First-principles data

* Sc5In4Ge (space group P4/mmm): r2SCAN unit-cell parameter a 3.209 Å, unit-cell parameter c 21.02 Å, crystal density 5.803 g/cm^3, average nearest-neighbor distance 3.063 Å, shortest Ge–X distance (X in the first shell) 2.902 Å, largest Ge–ligand distance in the first coordination shell 3.209 Å
* tetragonal platinum(II) sulfide: PBEsol calculated electronic band gap 0.52 eV; vs observed: band gap 0.64 eV (thermal gap)
* Cs2 Si1 Zn1 (space group Cmcm), biaxially strained by -3% in the (001) plane, cell otherwise fixed: HSE06 calculated minimum vertical band gap 0.988 eV, harmonic average of the effective mass of holes over crystal directions 0.570 m₀, strain energy 7.778 meV/atom, mean in-plane stress σ_∥ (positive = tensile) -1.164 GPa
* Al2 Mg1 Si1 Zn1 (space group I4mm), +1% [110] uniaxial strain: r2SCAN density of states N(E) averaged over approximately E_F ± 0.2 eV 0.293 states/eV per atom, strain energy 0.283 meV/atom, longitudinal stress in uniaxial tension (+) or compression (−) 0.669 GPa
* Au3 Mn1 Ti4 (space group P4/mmm): PBEsol mean atomic volume 15.5 A^3/atom
* Pt4Cu3Al (space group I4/mmm): PET-OMAD-S (machine-learned potential) mean atomic volume 13.4 A^3/atom
* Co1 Mg1 O2 (space group P4/mmm): r2SCAN (remark: not the ground state) density of states N(E) averaged over approximately E_F ± 0.4 eV 0.463 states/eV per atom, spin polarization ratio near the Fermi energy -55.95 %, highest spin moment of any atom 2.558 μB
* ordered GaP₀.₈Sb₀.₂ (space group R3m): PET-OMat-S (machine-learned potential) single-crystal elastic constant C44 36.69 GPa, Poisson's ratio (Hill) 0.245, Vickers hardness (empirical model) 6.014 GPa, longitudinal wave speed c_L in a polycrystal 5.189 km/s, shear sound speed (polycrystalline) 3.014 km/s, Debye temperature from elastic constants 352.7 K
* C₁₈H₁₀F₃NO₆S₄ (space group P1̄), P = 2 GPa: PET-OMat-S+D3(BJ) (machine-learned potential) mean atomic volume 10.4 A^3/atom; vs observed: C18H10F3NO6S4 (P-1) at ambient pressure: volume 11.74 Å³/atom (300 K, diffraction)
* orthorhombic silicon disulfide, biaxially strained by -4.5% in the (010) plane, cell otherwise fixed: RS-DDH calculated minimum vertical band gap 4.967 eV
* Al5 Co4 Fe1 (space group P4/mmm): PBEsol density of states N(E) averaged over approximately E_F ± 0.2 eV 0.495 states/eV per atom, spin polarization ratio near the Fermi energy -30.53 %, highest spin moment of any atom 0.393 μB
* Ge3 Y5 (space group P6₃/mcm), P = 3 GPa: AM05 density of states N(E) averaged over approximately E_F ± 0.4 eV 0.639 states/eV per atom
* Ba2 Sn1 Zn7 (space group P4̄m2): HSE06 calculated electronic band gap 0.00 eV
* germanium monosulfide (space group Imma): MS-B86bl calculated minimum vertical band gap 0.636 eV; vs observed: GeS (Pnma): smallest direct gap 1.6 eV (single crystal, room-temperature absorption)
* Ir1 O6 Ru2 (space group P3̄m1), (0001) plane strained biaxially by -0.8%: HSEsol+SOC calculated electronic band gap 0.00 eV
* ordered CdS₀.₅Se₀.₂₅Te₀.₂₅ (space group P3m1): Stillinger-Weber (force field) bulk modulus B_0 53 GPa
* ordered Al₀.₅Ga₀.₅Sb₀.₇₅As₀.₂₅ (space group P3m1): r2SCAN harmonic average of the effective mass of holes over crystal directions 0.153 m₀, 50th-percentile optical transition energy 3.799 eV
* C5 Hf2 W1 Zr2 (space group R3̄m): PET-OMAD-S (machine-learned potential) mean atomic volume 11.9 A^3/atom
* Co1 Fe4 Ni2 (space group Fmm2): PBEsol largest Co–ligand distance in the first coordination shell 2.423 Å
* Hf2 S1 Se5 Sn1 (space group P3m1): GW (G₀W₀@HSE06) calculated electronic band gap 1.34 eV
* CaMgCo2Si2 (space group P-3m1), at 3 GPa: SCAN+rVV10 (remark: doubtful: the average over energy may be far from the value at the Fermi level itself, and can even change the other way) density of states N(E) averaged over approximately E_F ± 0.2 eV 0.322 states/eV per atom, spin polarization ratio near the Fermi energy 24.80 %
* Na5 O4 P1 Te1 (space group P4/nmm): PBEsol mean atomic volume 18.9 A^3/atom
* Mn5 Si1 Sn2 (space group Cmmm): HSE06 density of states N(E) averaged over approximately E_F ± 0.4 eV 0.373 states/eV per atom, spin polarization ratio near the Fermi energy -41.29 %, highest spin moment of any atom 3.861 μB
* Ni1 Sc1 W1 (space group Imma): r2SCAN density of states N(E) averaged over approximately E_F ± 0.2 eV 0.905 states/eV per atom, spin polarization ratio near the Fermi energy 17.39 %, highest spin moment of any atom 0.399 μB
* Hg2 Rb1 Sc1 Te4 (space group I222): r2SCAN electron band mass 0.59 m₀
* Al1 Cu5 Zn4 (space group P4/mmm): r2SCAN+SOC (remark: doubtful: it includes the strain energy of another functional's geometry) E_form -0.14 eV atom⁻¹
* delafossite LaCuO₂, (112̄0) plane strained biaxially by -3%: PET-MAD-S 1.6+D3(BJ) (machine-learned potential) strain energy 18.74 meV/atom, mean in-plane stress σ_∥ (positive = tensile) -5.788 GPa
* Au8 In1 (space group I4/mmm), under uniaxial strain of -2.25% in the [110] direction, other dimensions fixed: optPBE-vdW (remark: doubtful) density of states N(E) averaged over approximately E_F ± 0.2 eV 0.319 states/eV per atom
* Se1 Te1 Zr1 (space group P1), P1 ordered phase, 58% dissimilar pairs: BLYP density of states N(E) averaged over approximately E_F ± 0.4 eV 0.269 states/eV per atom
* In1 Pa1 Ru2 (space group Fm3̄m), (001) plane strained biaxially by +0.8%: PET-MAD-S 1.6 (machine-learned potential) lowest optical phonon frequency at Γ (imaginary shown as negative) 102.3 cm^-1
* In1 V3 (space group P4/mmm): PBEsol single-crystal elastic constant C13 114.3 GPa, single-crystal elastic constant C33 212.5 GPa, single-crystal elastic constant C44 80.79 GPa, Poisson's ratio (Hill) 0.289, longitudinal wave speed c_L in a polycrystal 5.855 km/s, shear sound speed (polycrystalline) 3.187 km/s
* Al1 O8 Ta2 Ti1 (space group I4̄), in the unit cell of YAlTa₂O₈: r2SCAN highest spin moment of any atom 0.846 μB